Calculated properties

DFT-r2SCAN run on SrPtSn (P2_1/c, No. 14) finished: volume = 26.6 Å³/atom [measured: SrPtSn (Pnma): volume = 23.97 Å³/atom (diffraction)]
r²SCAN+U run on CdCoSnO4 (Imma, No. 74) finished: volume = 12.8 Å³/atom
r²SCAN+rVV10 run on Nb2VSe6 (P-1, No. 2) finished: volume = 22.8 Å³/atom
DFT-r2SCAN run on Ti4NiSi4 (Pnma) finished: volume = 14.0 Å³/atom